First-principles data

Mo$_{2}$Ga$_{2}$C (P6$_{3}$/mmc) / r²SCAN / bulk modulus 166 GPa [observed: bulk modulus = 139 GPa (synchrotron X-ray diffraction in a diamond anvil cell)]
Tl$_{3}$CeSb$_{2}$Se$_{6}$ (C2/m) / r2SCAN+rVV10 / nearest neighbours (Sb–Se) 2.87 Å / nearest neighbours (Ce–Se) 2.96 Å / nearest neighbours (Tl–Se) 3.23 Å
Sc$_{2}$RhIrAl$_{4}$ (Amm2) / r²SCAN / interband ε2 (3 eV) 12 / interband ε2 (5 eV) 8.0
C$_{20}$H$_{36}$N$_{2}$O$_{4}$ (P$\bar{1}$) / r2SCAN+rVV10 / mean electron effective mass 8.10 electron masses
ErAsSe (Pnma) / r²SCAN / wavelength (dip in reflectance) 420 nm / reflectance (dip in reflectance) 30 %
Cr$_{2}$CoIr$_{5}$ (Amm2) / r²SCAN / resistivity times mean free path along worst axis 10.5 ×10⁻¹⁶ Ω m² / spin polarisation of current 53 %
Li$_{2}$EuYF$_{8}$ (I$\bar{4}$) / r²SCAN / magnetisation 0.48 T
CoPdIrO6 (P-31c) / r2SCAN+U / net magnetic moment 0.00 μB per atom
EuNiSi$_{2}$ (Cmcm) / r²SCAN / nearest neighbours (Ni–Si) 2.30 Å / nearest neighbours (Eu–Si) 3.08 Å
MgHfAu$_{2}$ (P4/mmm) / r²SCAN / formation energy -0.55 eV per atom
BaMg2Zn4Al (R-3m) / r²SCAN / unscreened plasma energy of free electrons 5.23 eV / least unscreened plasma energy over polarisations 2.50 eV / lowest plasmon 10.60 eV / plasmonic quality −ε1/ε2 at 633 nm 0.40 / sunlight absorbed by an opaque piece 29 % / daylight through a 10 nm film 17 %
MgFeIr$_{6}$ (P4/mmm) / r²SCAN / log moment slope with log volume 0.76 / hydrostatic bulk modulus 279 GPa